Cu8Cd3ZrSn4Te8Se8 (Imm2) was studied in r2SCAN+rVV10, where its V/N equals 27.1 Å³ per atom.
Sc2SbS (No. 62) was studied in r2SCAN+rVV10, where its V/N equals 21.9 Å³ per atom.
Within r2SCAN, FeNi2B (No. 62) is found to have a V/N of 9.5 Å³ per atom.
Ca2CuZn2As3 (No. 194) was studied in r2SCAN, where its V/N equals 20.4 Å³ per atom.
Within r2SCAN, LiBiGe3Te5 (No. 160) is found to have a V/N of 28.6 Å³ per atom.
Within r2SCAN, PbMgO3 (No. 161) is found to have a V/N of 12.1 Å³ per atom.
Within r2SCAN+rVV10, CsSb (P212121) is found to have a V/N of 46.3 Å³ per atom. Experiment gives it a volume of 46.16 Å³/atom (diffraction).
Within r2SCAN, CsZnP (P4/nmm) is found to have a V/N of 26.9 Å³ per atom.
GaZr6N3 (No. 11) was studied in r2SCAN, where its V/N equals 16.0 Å³ per atom.
NbNi3 (No. 59) was studied in r2SCAN, where its V/N equals 12.1 Å³ per atom. In experiments on NbNi3 (Pmmn), the volume is 12.32 Å³/atom (diffraction).
Fe2CuGe2 (No. 51) was studied in r2SCAN, where its V/N equals 13.5 Å³ per atom. In experiments on it, the volume is 13.39 Å³/atom (diffraction).
simple cubic antimony (no spin) was studied in r2SCAN+rVV10, where its V/N equals 29.0 Å³ per atom. Experiment gives Sb (Pm-3m) a volume of 31.55 Å³/atom (diffraction).
Within r2SCAN, HfCuSi (No. 62) is found to have a V/N of 15.0 Å³ per atom.
Within HSE06, tetragonal scheelite bismuth orthovanadate is found to have a V/N of 12.7 Å³ per atom. As measured, BiVO4 (Pbcn) has a volume of 13.51 Å³/atom (diffraction).
Within r2SCAN, TiGa4C4 (No. 164) is found to have a V/N of 11.8 Å³ per atom.
Within r2SCAN, Ca2Hg7 (No. 164) is found to have a V/N of 24.4 Å³ per atom.
Within r2SCAN, ZnSc8In4O18 (No. 143) (no spin) is found to have a V/N of 12.2 Å³ per atom.
lanthanum hafnium oxide (No. 14) was studied in r2SCAN, where its V/N equals 16.2 Å³ per atom.
Within HSE06+D3, wurtzite-stannite Cu2ZnGeS4 (Pmn21) is found to have a V/N of 18.1 Å³ per atom.
Within r2SCAN+rVV10, Tl2SnTe3 (No. 62) is found to have a V/N of 33.8 Å³ per atom.
La16Ni7TiIr8O48 (P-1) was studied in r2SCAN+U, where its V/N equals 12.4 Å³ per atom.
β-K2SO4-type thallium(I) selenate was studied in r2SCAN, where its V/N equals 18.9 Å³ per atom. As measured, it has a volume of 18.91 Å³/atom (diffraction).
Within r2SCAN, Sm2Cd7 (No. 164) is found to have a V/N of 23.3 Å³ per atom.
Within r2SCAN, Ca4AuZr3V8O32 (No. 8) is found to have a V/N of 12.8 Å³ per atom.
Within HSE06, Al17O21N3 (P1) is found to have a V/N of 9.1 Å³ per atom.
Sc16Mo7TeO48 (No. 69) was studied in r2SCANh, where its V/N equals 11.6 Å³ per atom.
Y2Zr3Ge4 (No. 14) was studied in r2SCAN+rVV10, where its V/N equals 20.8 Å³ per atom.
Dy2Cu3Ga (Cm) was studied in r2SCAN, where its V/N equals 18.0 Å³ per atom.
Within r2SCANh, delafossite silver gallium oxide (No. 166) is found to have a V/N of 11.9 Å³ per atom. As measured, AgGaO2 (Pna21) has a volume of 13.59 Å³/atom (293 K, diffraction).
Within r2SCAN+rVV10, ordered AgIn0.5Ga0.5S2 (No. 82) is found to have a V/N of 22.7 Å³ per atom.
Within r2SCAN+rVV10, Sc6CoBi2 (No. 189) is found to have a V/N of 22.6 Å³ per atom.
Ba8Sr23MgO32 (No. 47) was studied in PBE0, where its V/N equals 18.1 Å³ per atom.